First-principles data

Compound & Symmetry & Case & expt. & Functional & Remark & Result \\
\hline
rutile SnO2 & P42/mnm & -0.8% biaxial strain in the (001) plane & unstrained SnO2 (P42/mnm): electron mass = 0.3 m_e (density-of-states) & PBE+D3(BJ) & - & electron band mass 0.17 m0 \\
CoPt2Ni & Cmmm & +1% biaxial strain in the (010) plane & - & LDA & - & average DOS within approximately ±0.2 eV of the Fermi level 1.402 states/eV per atom; mean magnitude of the group velocity on the Fermi surface 2.799 10⁵ m/s; spin polarisation in the vicinity of the Fermi level -50.68 %; highest spin moment of any atom 1.775 Bohr magnetons \\
TaGeSi & I4mm, #107 & lattice fixed to that of WGeSi & unstrained TaGeSi (phase not stated): band gap = 0 eV (metallic, no gap) & vdW-DF-cx & - & theoretical band gap 0.0 eV \\
In₃AlO₆ & R3, #146 & -0.8% strain applied along the [0001] axis & - & PBE & - & electron band mass 0.20 m0 \\
rutile niobium(IV) oxide & - & - & NbO2 (tetragonal, I41/a): shear modulus = 97.7 GPa (298 K, Hill average from single-crystal constants, ultrasonic pulse) & PBEsol & - & average DOS within approximately ±0.2 eV of the Fermi level 0.504 states/eV per atom; Voigt–Reuss–Hill shear modulus 98.55 GPa; VRH-averaged elastic modulus E 261.8 GPa; c11 338.5 GPa; c12 257.8 GPa; c13 184.6 GPa \\
LaTiTaNbO₈ & P2, #3 & - & - & r²SCAN & - & average Ti-site bond length (8 nearest neighbors) 2.393 angstrom \\
WMo₃S₈ & P6̄m2, #187 & (0001) plane strained biaxially by -2.4% & - & optB88-vdW & doubtful: it includes the strain energy of another functional's geometry & E_strained − E_unstrained 8.655 meV/atom \\
TiS & P-6m2 & - & - & PBE & - & mean magnitude of the group velocity on the Fermi surface 2.186 10⁵ m/s; total energy with respect to the R3̄m structure -137.4 meV/atom \\
In₂GaAlSb₄ & Pmm2, #25 & - & - & HSE06@PBE & - & theoretical band gap 0.7 eV \\
SiCO4 & P2 & -2.4% biaxial strain in the (010) plane & - & PBEsol & doubtful & hole eff. mass (directional harmonic avg.) 4.394 m0 \\
CuPt-ordered InGaSb2 & R3m & - & - & LDA & - & frequency of the lowest Γ-point optical mode (negative values denote imaginary frequencies) 36.19 cm^-1 \\
bcc nickel & - & under 2.5 GPa & - & LDA & - & average DOS within approximately ±0.2 eV of the Fermi level 1.804 states/eV per atom; mean magnitude of the group velocity on the Fermi surface 2.952 10⁵ m/s \\
Y₂GaSbN₄ & P3m1, #156 & under 3 GPa & - & PBE & - & unit-cell parameter a 3.839 angstrom; length of lattice vector c 10.12 angstrom; density 5.469 g/cm^3; avg. NN distance r_NN 2.136 angstrom; average Sb-site bond length (4 nearest neighbors) 2.197 angstrom \\
HfAl & P6̄m2, #187 & -1% strain applied along the [11̄00] axis & - & vdW-DF-cx & - & average DOS within approximately ±0.2 eV of the Fermi level 1.072 states/eV per atom; mean magnitude of the group velocity on the Fermi surface 3.764 10⁵ m/s; E_strained − E_unstrained 0.086 meV/atom; uniaxial stress σ (positive in tension) -0.397 GPa \\
Ta3WC4 & C2/c & -0.8% uniaxial strain along [100] & - & LDA & - & unit-cell parameter a 10.68 angstrom; cell parameter along the b axis 6.248 angstrom; length of lattice vector c 5.400 angstrom; density 15.15 g/cm^3; avg. NN distance r_NN 2.181 angstrom; shortest Ta nearest-neighbour distance 2.177 angstrom \\
CaCdCl4 & C2/m & - & - & PET-OMat-S+D3(BJ) (machine-learned potential) & - & bulk modulus 19 GPa \\
CuIn₂O₄ & Fd3̄m, #227 & - & CuIn2O4 (I4/mmm): volume = 13.51 Å³/atom (diffraction) & PBEsol & - & volume 13 Å^3/atom \\
PbZrO3 & P4mm & -1.5% biaxial strain in the (001) plane & - & PBE & - & relative change in the (001) interplanar spacing 2.404 % \\
AlB₃N₄ & Imm2, #44 & under 4.5 GPa & - & r2SCAN+D3(BJ) & doubtful & electron band mass 0.82 m0 \\
SnSi₃C₄ & Pm, #6 & - & - & PBEsol & - & volume 17 Å^3/atom \\
Hf₂WTaO₈ & Cmmm, #65 & -3% (001) biaxial strain, out-of-plane dimension fixed & - & PBE & - & average DOS within approximately ±0.4 eV of the Fermi level 0.493 states/eV per atom \\
KNaAl₂Te₄ & I422, #97 & -3% strain applied along the [001] axis & - & PBEsol & - & unit-cell parameter a 8.374 angstrom; length of lattice vector c 6.638 angstrom; density 4.470 g/cm^3; avg. NN distance r_NN 2.806 angstrom; shortest Te nearest-neighbour distance 2.636 angstrom; longest center-to-vertex distance in the Te coordination polyhedron 2.636 angstrom \\
SiC & R-3m & - & - & rev-vdW-DF2 & - & average DOS within approximately ±0.2 eV of the Fermi level 0.137 states/eV per atom \\
V4S7Se & R3m & - & - & PBE & - & density 3.885 g/cm^3; avg. NN distance r_NN 2.336 angstrom; unit-cell parameter a 6.837 angstrom; length of lattice vector c 16.07 angstrom; average V-site bond length (6 nearest neighbors) 2.388 angstrom \\